First-principles data

iridarsenite (IrAs2) in P21/c; revPBE; lattice constant a: 6.159 Å; lattice constant b: 6.165 Å; lattice constant c: 6.262 Å; cell angle β: 112.95 degrees [measured: a = 6.055, b = 6.072, c = 6.159 Å (powder, on the paper's own axes)]
NaCl-type CsH; HSEsol; lattice constant a: 6.270 Å [measured: a = 6.39 Å (rock salt)]
rhombohedral NaInO2 in R-3m, using the r²SCAN-relaxed structure; r²SCAN's gap plus its shift to 300 K, by r²SCAN's harmonic phonons, and in part a learned potential's expansion of a structure that it relaxed and DFT didn't; calculated band gap: 2.1 eV [measured: band gap 3.85 eV (powder, diffuse reflectance)]
triclinic TlInP2Se6 in P-1, r2SCAN+rVV10 optimized structure; G0W0 from r²SCAN; calculated least direct gap: 2.60 eV
antifluorite Li2Se; optB88-vdW; volume: 18 Å³/atom [measured: volume 18.05 Å³/atom (diffraction)]
MgCu2-type LuAl2; BEEF-vdW; lattice constant a: 7.739 Å [measured: a = 7.744 Å (powder XRD)]
alpha-Sr3(PO4)2; AM05; elastic constant C33: 180 GPa; elastic constant C44: 39.9 GPa; elastic constant C66: 40.4 GPa
spinel CdFe2O4 in Fd-3m; rev-vdW-DF2; formation energy: -1.3 eV/atom [measured: formation enthalpy -1069.8 kJ/mol]
rock-salt EuTe; vdW-DF3-opt2; elastic constant C33: 107 GPa; elastic constant C44: 15.7 GPa; elastic constant C66: 15.7 GPa [measured: C44 16.3 GPa (single crystal, 77.6 K, ultrasonic velocities)]
orthorhombic perovskite NaMgF3; vdW-DF-cx; formation energy: -3.3 eV/atom [measured: formation enthalpy -1716 kJ/mol, or -3.557 eV/atom (298 K)]
Eu3Fe5O12 in Ia-3d; r²SCAN0; calculated least direct gap: 4.44 eV
monoclinic CuNb3O8 in P21/c; revPBE+D3; formation energy: -2.2 eV/atom
CaO; MS2; lattice constant a: 4.796 Å [measured: a = 4.811 Å]
tetragonal La10OSe14 in I41/acd; GGA-PBE; volume: 27 Å³/atom [measured: volume 26.52 Å³/atom (153 K, diffraction)]
monoclinic NaAsS2 in P21/c; GGA-PBE; calculated least direct gap: 1.33 eV [measured: band gap 2.23 eV]
spinel ZnGa2O4 in Fd-3m; MS2; volume: 10 Å³/atom
olivine-type Mg2GeSe4; rVV10; formation energy: -0.8 eV/atom
beta-FeB; HSE06+D3; elastic constant C33: 369 GPa; elastic constant C44: 148 GPa; elastic constant C66: 164 GPa
ThSi2-type BaGe2 in I41/amd; optB88-vdW; lattice constant a: 4.792 Å; lattice constant c: 14.864 Å [measured: a = 4.769, c = 14.737 Å (diffraction)]
tetragonal Na2MnGe2Se6 in I4/mcm; HSEsol; volume: 27 Å³/atom [measured: volume 26.19 Å³/atom (153 K, diffraction)]
tetragonal Li2B4O7 in I41cd; PBE+D3 (remark: of the electrons alone, at long wavelengths); refractive index: 1.62; birefringence: 0.0609 [measured: refractive index 1.552 (at 633 nm, along c), size of the birefringence 0.055 (at 1014 nm)]
alpha-LiAlSi2O6; HSEsol; calculated band gap: 7.6 eV
Ti2SnC MAX phase in P63/mmc; GGA-PBEsol; lattice constant a: 3.138 Å; lattice constant c: 13.646 Å [measured: a = 3.163, c = 13.675 Å]
V5Si3 in I4/mcm; BEEF-vdW; formation energy: -0.6 eV/atom [measured: formation enthalpy -395 kJ/mol]